Computed values

| formula | space group | system | method | remark | result | expt. |
|---|---|---|---|---|---|---|
| CuCrS₂ | R3m | - | revPBE | - | maximum site-projected spin moment 2.900 Bohr magnetons | ordered moment = 2.37 μB (for Cr, by neutron diffraction) |
| Sr₂ZrRuO₆ | I4/m | - | HSE | - | maximum site-projected spin moment 1.578 Bohr magnetons | - |
| MnS₂(0 0 1) surface | Pa-3 | 5.5 Å film | GGA-PBE | - | maximum site-projected spin moment 2.753 Bohr magnetons | - |
| ordered In₀.₅Ga₀.₅AlO₃ | Cm | point defect Zn_Al (site 2 of 2), 1 in 6 | GGA-PBEsol | - | maximum site-projected spin moment 0.152 Bohr magnetons | - |
| Ta2VO6 | P42/mnm | - | PW91 | not the ground state | maximum site-projected spin moment 2.248 Bohr magnetons | - |
| CdCl2-type CoCl2 | R-3m | sheet, 1 layer | LDA+U | doubtful: the run may have ended in a false, metastable or unconverged electronic or spin state | maximum site-projected spin moment 2.514 Bohr magnetons | - |
| TiTa₂NbO₈(0 1 0) surface | Imm2 | 3.4 Å film | GGA-PBEsol | doubtful | maximum site-projected spin moment 0.731 Bohr magnetons | - |
| VSnS₄ | P2/m | freestanding sheet, 2 layers | HSE | - | maximum site-projected spin moment 1.132 Bohr magnetons | - |
| LiSrTiH₆ | F-43m | - | GGA-PBE | - | maximum site-projected spin moment 0.649 Bohr magnetons | - |
| ordered KCl₀.₈I₀.₂ | C2/m | point defect V_Cl× (site 2 of 2), 30-atom cell | r²SCAN | - | maximum site-projected spin moment 0.011 Bohr magnetons | - |
| Co3Cu3Cd2N2 | P-4m2 | Mn substituting for Cu (site 2 of 2), 16.7% Mn | GGA-PBE | doubtful | maximum site-projected spin moment 2.245 Bohr magnetons | - |
| NiWO₄ | P2/c | - | HSEsol | not the ground state | maximum site-projected spin moment 1.691 Bohr magnetons | ordered moment = 2.25 μB (for Ni, by neutron diffraction, on a single crystal) |
| Zn2Mn3O8 | P63mc | - | GGA-PBE | - | maximum site-projected spin moment 2.924 Bohr magnetons | - |
| Na₂MnCl₄ | Pbam | - | GGA-PBE | - | maximum site-projected spin moment 4.618 Bohr magnetons | - |
| Zr₄Co₄BiSb₃ | P-43m | point defect Zr_Co×, 24-atom cell | GGA-PBE | - | maximum site-projected spin moment 1.163 Bohr magnetons | - |
| AlSb | P3m1 | neutral Al-on-Sb antisite, under +1% of biaxial strain in the (0001) plane, 36-atom cell | PBE+D3 | - | maximum site-projected spin moment 0.000 Bohr magnetons | - |
| cubic Mo₄GaS₈ | - | - | HSE03 | - | maximum site-projected spin moment 0.173 Bohr magnetons | - |
| NaCrS₂(11-20) surface | P-3m1 | 7.0 Å film | HSE03 | - | maximum site-projected spin moment 3.132 Bohr magnetons | - |
| HfNi5 | F-43m | - | GGA-PBE | - | maximum site-projected spin moment 0.207 Bohr magnetons | - |
| ordered TiCl₁.₅IBr₀.₅ | Pm | - | optB88-vdW | - | maximum site-projected spin moment 0.000 Bohr magnetons; E_mix (ref. Ti₂Cl₃I₃ and Ti₂Cl₃Br₃, both Pm) 4.816 meV/atom | - |
| A-type Gd₂O₃ | - | - | GGA-PBE | - | maximum site-projected spin moment 6.884 Bohr magnetons | - |
| MnO₂ | - | (100) slab, about 9 Å thick | r²SCAN | not the ground state | maximum site-projected spin moment 2.463 Bohr magnetons | - |
| tetragonal rutile VO₂(0 0 1) surface | - | 5.6 Å film | PBE+U | - | maximum site-projected spin moment 1.041 Bohr magnetons | - |
| CrAl3O6 | R3 | - | r²SCAN | - | maximum site-projected spin moment 2.866 Bohr magnetons | - |
| CrI₃ | - | freestanding sheet | GGA-PBE | - | maximum site-projected spin moment 3.009 Bohr magnetons | - |
| K₃CoF₆ | Fm-3m | - | PBE+U | - | maximum site-projected spin moment 3.233 Bohr magnetons | - |
| MnZnS₂(11-20) surface | P3m1 | 5.8 Å film | HSE | not the ground state | maximum site-projected spin moment 4.486 Bohr magnetons | - |
| CoZn3O4 | Pm | - | HSE | - | maximum site-projected spin moment 2.460 Bohr magnetons | - |
| rock-salt EuO(1 1 0) surface | - | 8.8 Å film | GGA-PBEsol | - | maximum site-projected spin moment 6.588 Bohr magnetons | - |
| Na₂NiCl₄ | Pbam | - | revPBE | - | maximum site-projected spin moment 1.516 Bohr magnetons | - |
| Na₃MnCPO₇ | P2₁/m | - | optB86b-vdW | - | maximum site-projected spin moment 4.481 Bohr magnetons | - |
| EuCo2As2 | I4/mmm | (101) surface, 7.4 Å film | GGA-PBEsol | - | maximum site-projected spin moment 6.523 Bohr magnetons | - |